DFT results

Q: What does v2-sregTM give for KPF6 in R-3 (shear strain of +1.8% between the [0001] and [11-20] directions) (remark: doubtful: the cell may not be fully relaxed)?
A: The calculated smallest direct gap is 7.686 eV.

Task: estimate the optPBE-vdW result for Ba9Ge4O in I4/m (+1.5% uniaxial strain along [001]) (remark: doubtful: the gap is so narrow that the bands may be crossed or inverted).
Answer: calculated smallest direct gap 0.209 eV

Task: estimate the evGW@r2SCAN result for K3In2Br5 in I4/mmm (ε_biax = -3.6% in the (100) plane).
Answer: calculated smallest direct gap 3.220 eV

Task: estimate the HSE06@PBE result for InAl3P3Sb in Pmm2 ([001] axis strained uniaxially by +2%).
Answer: calculated smallest direct gap 1.552 eV

Q: What does r²SCAN give for InSiO3 in P-31m?
A: The calculated smallest direct gap is 2.659 eV.

Q: What does LDA give for C8H10ClN3O in P-1 (under 1.5 GPa pressure)?
A: The calculated smallest direct gap is 2.673 eV.

Q: What does optB88-vdW give for SbAlF6 in R-3?
A: The calculated smallest direct gap is 4.776 eV.

Q: What does DD-RSH-CAM give for Mg2HgZnS4 in Cm (ε_biax = -3% in the (010) plane)?
A: The calculated smallest direct gap is 3.071 eV and the median energy of the optical transitions is 8.082 eV.

Task: estimate the LDA result for KAg2BiCl6 in R-3.
Answer: calculated smallest direct gap 2.828 eV

Q: What does HSE give for BaCaScNbO6 in R3 (on the lattice of BaSrScNbO6)?
A: The calculated smallest direct gap is 4.727 eV and the hole mass (harmonic mean over directions) is 2.994 m_e.

Q: What does B3PW91 give for La7YO12 in Pm?
A: The calculated smallest direct gap is 4.447 eV.

Q: What does HSE06+D3 give for InGa7Se5S3 in P3m1 (ε_biax = -3% in the (0001) plane)?
A: The calculated smallest direct gap is 2.690 eV, the energy relative to the unstrained cell is 18.77 meV/atom and the mean in-plane stress, positive in tension is -4.141 GPa.

Q: What does HSE give for CuAl3P2S2 in P-4m2 (cell parameters taken from CuAl3P2Se2)?
A: The calculated smallest direct gap is 2.378 eV, the shear modulus (Hill average) is 40.48 GPa, the Young's modulus (Hill average) is 98.40 GPa, the elastic constant C11 is 128.2 GPa, the elastic constant C12 is 14.94 GPa and the elastic constant C13 is 36.53 GPa.

Task: estimate the DD-RSH-CAM result for C8H20Cl4Se2Sn in P21/c (under 0.5 GPa pressure).
Answer: calculated smallest direct gap 5.409 eV

Experimentally, PbV2O6 (Pnma) has a band gap of 2.6 eV.
Task: estimate the HSE result for PbV2O6 in Pmma.
Answer: calculated smallest direct gap 1.450 eV

In experiments on unstrained MgCu2SiS4 (Pmn21), the optical gap is 3.2 eV (at an unstated temperature, by diffuse reflectance).
Task: estimate the GGA-PBEsol result for MgCu2SiS4 in Pmn21 (biaxially strained by +1.5% in the (100) plane, cell otherwise fixed).
Answer: calculated smallest direct gap 1.591 eV

Q: What does TASK give for InSiS3 in P-31m ([1-100] axis strained uniaxially by +3%)?
A: The calculated smallest direct gap is 2.699 eV.

Q: What does DD-r2SCANH give for C4H12F4O2Se2Sn2 in P-1?
A: The calculated smallest direct gap is 6.638 eV.

Q: What does BEEF-vdW give for CO2 in Cmce?
A: The calculated smallest direct gap is 6.796 eV.

Q: What does r²SCAN give for C2H9N4Te4P in Cc (under 2.5 GPa pressure)?
A: The calculated smallest direct gap is 1.396 eV.

Task: estimate the HSE result for CSe2 in P42/mnm.
Answer: calculated smallest direct gap 2.937 eV

Q: What does HSE give for HgMgSe2 in Cmc21 (on the lattice of CdMgSe2)?
A: The calculated smallest direct gap is 1.251 eV.

Q: What does HSE06+D3 give for C8H12N4 in P-1 ([001] axis strained uniaxially by -1.2%)?
A: The calculated smallest direct gap is 4.908 eV.

Task: estimate the HISS+SOC result for C6H6FNO in P21.
Answer: calculated smallest direct gap 5.381 eV